Simulation summary

r2SCAN predicts that Pd$_2$AgHg(111) [P4/mmm, tetragonal] has a surface energy per unit area of 1.08 J/m2.
r2SCAN gives Fe$_3$Al [I4/mmm, tetragonal] a formation energy of -0.16 eV/atom. In the lab, Fe3Al (Fm-3m) shows a formation enthalpy of -78 kJ/mol (assessed experimental data).
phonons alone in r2SCAN, at 300 K predicts that Ti$_2$GaB$_2$ [P$\bar{6}$m2, hexagonal] (spin-orbit: if heavy) has a r2SCAN electron-phonon resistivity at room temperature, SOC-corrected where applicable of 17.91 micro-ohm cm and an electron mean free path λ at room temperature (r2SCAN, with any SOC correction) of 9.5 nm.
Meep, on r2SCAN gives B2 CoAl [Pm$\bar{3}$m, cubic] (gap: HSE06, wavelength: 248, period: 100, width: 30, height: 120) an extinction ratio of the wire grid at 248 nm of 35.7 dB and a TM transmittance of the wire-grid polarizer at 248 nm of 44 %.